SevenNet-l3i5 (machine-learned potential) run on tetragonal HfO6Pb2Sn (P4/mmm) finished: formation energy = -2.0 eV/atom
HSE06 run on monoclinic Cd5S7TeZn3 (Cm) finished: volume = 24 Å³/atom
PBEsol run on monoclinic Bi2InO6Y (Pc), biaxial ε∥ = +2.4%, (001) plane finished: volume = 15 Å³/atom
PET-OMat-S (machine-learned potential) run on tetragonal Co2Hf2InIr2Pb (P-4m2) finished: bulk modulus = 158 GPa
evGW0@r²SCAN run on vacancy-ordered double perovskite cesium hexachloroplatinate(IV), uniaxially strained by -0.8% along [110] finished: calculated smallest direct gap = 5.011 eV [measured: unstrained Cs2PtCl6 (Fm-3m): optical gap 2.16 eV (powder)]
LAK run on orthorhombic CNZr4 (Cmmm) (remark: doubtful: it includes the strain energy of another functional's geometry) finished: formation energy = -1.0 eV/atom
MACE-MPA-0 (machine-learned potential) run on trigonal F6InMnV (P312) finished: shear modulus (Hill average) = 10.69 GPa, Young's modulus (Hill average) = 28.86 GPa, elastic constant C11 = 75.15 GPa, elastic constant C12 = 47.03 GPa, elastic constant C13 = 13.39 GPa, elastic constant C33 = 32.70 GPa
PBEsol run on trigonal Ca3FeNb2O9 (P-3m1) finished: lattice constant a = 5.566 Å, lattice constant c = 6.847 Å, density = 4.573 g/cm³, mean distance to the nearest neighbour = 2.107 Å, shortest distance from Fe to its first shell of neighbours = 1.981 Å, longest distance from Fe to its first shell of neighbours = 1.981 Å
HSE06 run on hexagonal indium monoantimonide (InSb) (P6_3/mmc), same cell size and shape as InAs finished: calculated band gap = 0.0 eV [measured: unstrained InSb (zinc blende, F-43m): band gap 0.17 eV (300 K, FTIR transmittance)]
PBEsol run on Ca8BiPTe4Br2 (C222) finished: volume = 30 Å³/atom
TM run on trigonal S7SeSn2Ta2 (P3m1), at p = 0.5 GPa finished: density of states within about 0.4 eV of the Fermi level = 0.307 states/eV per atom
HISS run on orthorhombic niobium monoarsenide (NbAs) (Cmcm) finished: volume = 17 Å³/atom [measured: NbAs (I41md): volume 17.39 Å³/atom (diffraction)]